First-principles data

crystal, symmetry, system, theory, remark, result, observed
TaNbS3Se, P3m1, -, PBE+D3(BJ), doubtful, mean density of states in a window of roughly ±0.4 eV centred on EF 0.654 states/eV per atom, -
ferrous sulfide, P4/nmm, -, LDA (VWN), -, mean density of states in a window of roughly ±0.4 eV centred on EF 0.598 states/eV per atom, -
CrRuCuIn, P4mm, "(110) surface, 9.1 Å film", DFT (PBEsol), "not the ground state; doubtful: the cells may differ in a second way, such as a distortion that only some of them made, so their differences needn't come from the stated change", work function Φ 4.56 eV, -
Y₂PtNiBi₂, R3m, "Co dopant on a Ni site, 1/4 substitution", DFT (PBE), -, a-axis length 4.680 Å; c-axis lattice parameter 23.00 Å; mean distance between the dopant and its 8 nearest neighbours 2.814 Å; volumetric strain based on volume per atom -0.132 %, -
Li2O, Fm-3m, "(111) surface, 15.9 Å film", DFT-LDA, -, valence band maximum below the vacuum level 4.42 eV, -
zinc-blende indium(III) arsenide, F-43m, "neutral As vacancy, cell size N_atoms = 32", DFT-LDA, -, mean radial displacement of the defect's first coordination shell (positive outward) -0.329 Å; maximum host-atom displacement 0.329 Å, -
zinc-blende indium(III) phosphide, F-43m, "(110) surface plane, 10.4-Å-thick slab", DFT (PBE), -, EA 4.09 eV, "electron affinity = 4.4 eV ((110) face, derived from the photoelectric threshold)"
Sb₄Se₃Te₃, P2/m, "2D slab, 1 layer thick", rev-vdW-DF2, -, valence band maximum below the vacuum level 5.24 eV, -
TiTaAl₄, Amm2, -, DFT (r2SCAN), -, mean density of states in a window of roughly ±0.4 eV centred on EF 0.391 states/eV per atom, -
CuAlSn₂O₆, R3, "Zn dopant on an Al site, 1/4 substitution", DFT (PBE), -, mean density of states in a window of roughly ±0.4 eV centred on EF 0.210 states/eV per atom, -
CdHgSSe, R3m, "(11-20) surface, 8.6 Å film", DFT (PBE), -, mean nearest-neighbor separation 2.559 Å; slab thickness between the outermost nuclei 7.184 Å; shortest interatomic distance d_min 2.510 Å, -
tellurium, C2, -, rVV10, -, K0 28 GPa, Te (P3121): bulk modulus = 23 GPa (measurement temperature between 1 and 300 K)
InGaSe2, P-6m2, "neutral Se-on-Ga antisite, 32-atom cell, from the pure elements", PBE+D3(BJ), doubtful, formation enthalpy 2.13 eV, -
rock-salt yttrium arsenide, Fm-3m, "neutral Y self-interstitial, cell size N_atoms = 32", DFT (PBEsol), -, mean density of states in a window of roughly ±0.4 eV centred on EF 0.214 states/eV per atom, -
Ir₃Ni₂, C2/m, "(100) surface plane, 3.8-Å-thick slab", DFT-LDA, -, mean density of states in a window of roughly ±0.2 eV centred on EF 1.806 states/eV per atom, -
Pt₂CoNiGa₃Al₃, Pm, -, DFT-LDA, -, mean density of states in a window of roughly ±0.4 eV centred on EF 0.316 states/eV per atom; energy relative to the composition-weighted average of Pt₂Ni₂Ga₃Al₃ and Pt₂Co₂Ga₃Al₃ in their Pm forms -5.135 meV/atom, -